Calculated properties

NbO2 (space group I41/a) by r2SCAN meta-GGA -> calculated band gap 0.5 eV; vs lab value: NbO2 (distorted rutile, body-centred tetragonal, I41/a): band gap 0.85 eV (film, optical absorption)
In2GaAsSb2 (space group Imm2), +2.4% biaxial strain in the (010) plane by GGA-PBEsol (remark: without LO-TO splitting) -> highest-frequency Γ mode without LO–TO splitting 209 1/cm